Calculated properties

SiGe7 [P-43m] by DFT-r2SCAN → cell volume per atom 22 Å3/atom
molybdenum rhenium sulfide (MoReS4) [Pmmn, orthorhombic], 2D sheet, 1 layer by DFT-PBE → N(E) within ~0.2 eV of E_F 0.510 states/eV per atom
indium arsenide (InAs) by DFT (LDA) → B_0 60 GPa [lab value: bulk modulus 60 GPa (zincblende)]
ilmenite CdSnO3 [R-3], (11-20) surface, 11.0 Å film by PBE0 → ionization potential (IP) 8.2 eV
B33 ZrNi [Cmcm], (110) surface, 6.3 Å film by PW91 → surface energy per unit area 2.1 J m⁻²
orthorhombic PdGe, (100)-oriented surface, 5.9 Å film by DFT-PBE → workfunction 4.6 eV
TaCr2 [P63/mmc], (10-10) surface, 12.6 Å film by DFT-PBEsol (remark: doubtful) → workfunction 4.4 eV
Fe-Pt-Ni compound FePt4Ni3 [P-4m2, tetragonal], neutral Fe-site vacancy (V_Fe), 32-atom cell, from the pure elements by MACE-MPA-0 (machine-learned potential) → defect formation enthalpy ΔH_f 1.6 eV
magnesium vanadium oxide (MgV2O6) [C2/m, monoclinic], (010)-oriented surface, 6.9 Å film by BLYP (remark: doubtful: it includes the strain energy of another functional's geometry) → surface energy per unit area 0.3 J m⁻²
InGaBi2 [P-4m2], (001) surface, 9.5 Å film by DFT-PBEsol (remark: doubtful: the k-mesh, or the interpolation on it, may be too coarse) → N(E) within ~0.2 eV of E_F 0.300 states/eV per atom
BiCuSCl2 [Cmcm, orthorhombic], S-site I (I_S), 1 in 6 by PBE+D3 → calculated widest band gap in the vicinity of the Fermi level 0.428 eV, calculated energy gap between occupied and unoccupied states 0.000 eV [lab value: undoped BiCuSCl2 (Cmcm): band gap 1.44 eV (polycrystal, optical transmission)]
Ge3Si11 [Cm, monoclinic], neutral Ge-site vacancy (V_Ge) (site 2 of 3), 56-atom cell by DFT-r2SCAN → average nearest-neighbor outward relaxation at the defect site -0.301 Å, largest displacement of a host atom 0.439 Å
Hf3MoW2C3N3 [P31m] by MACE-MPA-0 (machine-learned potential) → B_0 222 GPa
anti-Ruddlesden-Popper Sr4Sb2O, (100)-oriented surface, 4.9 Å film by PBE+D4 → electron affinity 2.1 eV
ordered Sc0.5In0.5N [R-3m, rhombohedral] by DFT-HSE06 → calculated minimum direct band gap 2.429 eV
ordered Al0.5Ga0.5N [P3m1, trigonal] by DFT-PBEsol → cell volume per atom 11 Å3/atom
Fe-Ru compound FeRu3 [Pm-3m, cubic] by DFT-r2SCAN (remark: doubtful) → magnetic moment per atom 0.2 μB per atom
fluorite CaF2, neutral F-site vacancy (V_F), 48-atom cell by DFT (LDA) (remark: doubtful) → net magnetic moment of the simulation cell (spin only) 0.000 μB, maximum local spin moment 0.000 μB
titanium niobium nitride (Ti4NbN5) [C2/m, monoclinic], neutral N-site vacancy (V_N) (next to 2 Nb and 4 Ti), 30-atom cell by rev-vdW-DF2 → N(E) within ~0.4 eV of E_F 0.450 states/eV per atom
zirconium tin selenide (ZrSn2Se6) [C2/m, monoclinic], 2D sheet, 2 layers by PBE+D3(BJ) → calculated minimum direct band gap 0.673 eV
ilmenite-type SnMgO3, (0001)-oriented surface, 14.1 Å film by revPBE+D3(BJ) → calculated minimum direct band gap 3.073 eV
Ga3InSe3S [P3m1, trigonal], Se-site As (As_Se) (site 1 of 3), 1 in 12 by DFT (LDA) (remark: doubtful: the moment doesn't fit the electron count, so bands are partly filled on this k-mesh) → net magnetic moment of the simulation cell (spin only) 0.556 μB, maximum local spin moment 0.048 μB
tantalum tungsten sulfide (TaWS4) [Cm, monoclinic] by r²SCAN+D3(BJ)-ATM → calculated E_g 0.0 eV
ordered In0.8Al0.2As [I-4m2, tetragonal], (100)-oriented surface, 8.5 Å film by DFT-PBEsol → electron affinity 4.0 eV